Calculated properties

Calculations on RbNa2BaH5 [Amm2] with r²SCAN yield a volume of 18 Å³/atom.
Calculations on Th3In [Pm-3n] with PBE yield a volume of 32 Å³/atom.
Calculations on WReSiB [Pmmm] with r²SCAN yield a volume of 12 Å³/atom.
With r²SCAN, we obtain for phosphoryl nitride [P-4] a volume of 12 Å³/atom.
With r²SCAN, we obtain for YNb3O3 [Pm-3m] a volume of 13 Å³/atom.
With r²SCAN, we obtain for Ho4Ru4Ir4Si8H [Fmm2] (ISPIN = 1) a volume of 16 Å³/atom.
Calculations on Ba11Te3Se6F4 [R-3m] with r²SCAN+rVV10 yield a volume of 34 Å³/atom.
Calculations on YPt3 [P6_3/mmc] (ISPIN = 1) with r²SCAN yield a volume of 17 Å³/atom. When YPt3 (Pm-3m) is measured, the volume is 16.93 Å³/atom (diffraction).
Calculations on LiAlW2O8 [C2/c] with r²SCAN yield a volume of 10 Å³/atom.
With r²SCAN, we obtain for Zn2ThGe4O12 [C2/m] a volume of 11 Å³/atom.
With r²SCAN, we obtain for Pr3ZnPO4 [R-3m] a volume of 17 Å³/atom.
Calculations on Rb2Li3GaO4 [Ibam] with r²SCAN yield a volume of 14 Å³/atom.
Calculations on Rb2Na5O2Cl3 [I4/mmm] with r²SCAN yield a volume of 22 Å³/atom.
Calculations on Y2O2(SeO3) [Cmc2_1] with r²SCAN+rVV10 yield a volume of 15 Å³/atom.
Calculations on ZrIr5Al2 [P4/mmm] with r²SCAN yield a volume of 14 Å³/atom.
With PBE, we obtain for NbRh4 [R-3m] a volume of 15 Å³/atom.
Calculations on Be2Al [Fd-3m] with r²SCAN yield a volume of 10 Å³/atom.
With r²SCAN+rVV10, we obtain for TlBiO2 [I-4] a volume of 23 Å³/atom.
With r²SCAN, we obtain for AcZrTa5W3 [P4/nmm] a volume of 20 Å³/atom.
Calculations on SbOF3 [Cmc2_1] with HSE06+D3 yield a volume of 13 Å³/atom.
With r²SCAN, we obtain for YbGaGeH [P3m1] a volume of 17 Å³/atom.
With r²SCAN, we obtain for Li2Er8H8S9 [R3m] a volume of 15 Å³/atom.
With r²SCAN, we obtain for Pt2CuGa [P4/mmm] a volume of 14 Å³/atom.
With r²SCAN+D4, we obtain for gold monoselenide [Fmmm] a volume of 24 Å³/atom. When AuSe (C2/m) is measured, the volume is 23.02 Å³/atom (diffraction).